First-principles data

* Sn3SiO8 (space group P2/m): optB86b-vdW computed lowest direct bandgap 1.524 eV
* chalcopyrite GaAgS₂ (space group No. 122), at 4 GPa: BLYP computed lowest direct bandgap 0.925 eV; vs observed: GaAgS2 (chalcopyrite, I-42d) at ambient pressure: band gap 2.69 eV (300 K, direct)
* tetragonal PbMgO₂ (space group No. 129), -1.6% [001] uniaxial strain: DFT-PBEsol computed lowest direct bandgap 1.762 eV
* La2Cl3Br3 (space group Pm): GW (G₀W₀@PBE) (remark: doubtful) computed lowest direct bandgap 7.765 eV
* monoclinic AlIn₃As₄ (space group No. 8): HSE06@PBE computed lowest direct bandgap 0.855 eV
* trigonal AlInN₂ (space group No. 156): HSE06@PBE computed lowest direct bandgap 1.248 eV; vs observed: Al0.5In0.5N (alloy, wurtzite, P63mc): optical gap 2.56 eV (film, sputtered on sapphire, degenerate n-type 10^20-10^21 cm-3, Burstein-Moss shifted)
* tetragonal NbLaO₄ (space group No. 115): SCAN computed lowest direct bandgap 2.401 eV; vs observed: NbLaO4 (C2/c): optical gap 4.35 eV (from a fit that allows for excitons, at an unstated temperature, by diffuse reflectance, on a powder)
* rutile MgF2 (space group P42/mnm): GW (G₀W₀@PBE) computed lowest direct bandgap 11.50 eV; vs observed: band gap 12.2 eV
* rhombohedral Ag₃AsO₃ (space group No. 161): PBE0@PBE computed lowest direct bandgap 3.982 eV
* trigonal Zn₂Hg₃PbS₆ (space group No. 156): WC computed lowest direct bandgap 0.162 eV
* hexagonal Tl₃Br₂I (space group No. 187), +0.5% [0001] uniaxial strain: HSE06@PBE computed lowest direct bandgap 2.204 eV
* cubic ZrHfSrPbO₆ (space group No. 216), keeping the BaSrHfZrO₆ lattice: DFT-PBEsol computed lowest direct bandgap 3.064 eV
* monoclinic Na₂Cs₂Sb₂O₅ (space group No. 8), +1% (010) biaxial strain: PBE+D4 computed lowest direct bandgap 2.843 eV
* trigonal AlBaSiH (space group No. 156): HSEsol computed lowest direct bandgap 1.622 eV
* rhombohedral Ga₅PAs₄ (space group No. 160), biaxially strained by +1.5% in the (0001) plane, cell otherwise fixed: TPSS computed lowest direct bandgap 0.586 eV; vs observed: unstrained Ga5PAs4 (alloy, F-43m): band gap 1.62 eV (300 K)
* HfSe₂, 2D sheet, under an in-plane biaxial strain of +0.8%: HSE06@PBE computed lowest direct bandgap 2.434 eV